DFT results

When La2AlGaO6 in R-3 is calculated with MS2 (remark: doubtful: it includes the strain energy of another functional's geometry), the mixing energy relative to LaGaO3 and LaAlO3 in the R-3c structure is 5.303 meV atom⁻¹. We ran PBEsol on a (10-10)-oriented 2H-AlP surface (10.0 Å thick layer) and found that its surface energy σ is 0.88 J/m². We ran PBE on a film with its surfaces parallel to the (111) planes of Co (thickness ~14 Å, Ni replacing the outermost Co atoms) and found that its electronic DOS in a window of about ±0.2 eV centered on the Fermi energy is 1.247 states/eV per atom, its near-EF spin polarization is -74.94 % and its largest atomic spin magnetic moment is 1.706 μ_B. When GeSb2S2Te2 in R3m, #160 is calculated with LDA, the formation energy is -0.15 eV/atom. We ran PBE0@PBE on the (100) surface of GeSiO4 in Pmn21 (8.3 Å film) and found that its calculated band gap is 3.74 eV. When a (101)-oriented Mn2BaAs2 surface in I4/mmm, #139 (11.2 Å thick layer) is calculated with PBE (remark: not the ground state), the calculated band gap is 0.00 eV. In the lab, bulk Mn2BaAs2 (I4/mmm) shows a band gap of 0.86 eV (single crystal, infrared transmission). When PtRu3 in Imm2, #44 is calculated with r²SCAN (remark: doubtful: it includes the strain energy of another functional's geometry), the formation energy is 0.07 eV/atom. When the Ge_Sb defect in BiSbSeTe2 in R3m, #160 (dopant: Ge, 14.3%) is calculated with PBE+D3(BJ), the calculated gap between the highest occupied and lowest unoccupied levels is 0.000 eV. When NiCoBeGe in F-43m, #216 is calculated with PBEsol (remark: without LO-TO splitting), the highest phonon wavenumber at q = 0 (without LO–TO splitting) is 375 cm-1. We ran PBEsol on Rb2FCl in P4/mbm, #127 and found that its effective mass of electrons is 0.44 m₀. We ran PBE on Mg3P2 in P-3m1, #164 (remark: doubtful: it includes the strain energy of another functional's geometry) and found that its formation energy is -0.66 eV/atom. In the lab, Mg3P2 (Ia-3) shows a formation enthalpy of -464.6 kJ/mol (298 K, relative to white phosphorus). We ran SevenNet-0 (machine-learned potential) on a neutral In vacancy in Sc3InN4 in R-3m (32-atom cell, from the pure elements) and found that its E_form is 2.66 eV. We ran PBE on the Na_Zr defect in TiZrHfN3 in P3m1, #156 (site fraction 1/4) and found that its unit-cell edge length a is 3.164 Å, its c is 7.710 Å, its mean dopant-site bond length (CN = 6) is 2.330 Å and its change in average atomic volume is -0.279 %. When InCuSSe in R3m, #160 is calculated with PBE, the volume is 23.5 Å³/atom. When Fe9ThGd2 in R3m, #160 is calculated with PBEsol, the magnetic moment is 2.49 Bohr magnetons per atom. We ran r²SCAN+rVV10 on the V_Y^0 defect (site 1 of 2) in Y3Sc4N7 in C2/m, #12 (42 atoms per supercell, pure elements as reference) and found that its E_form is 9.21 eV.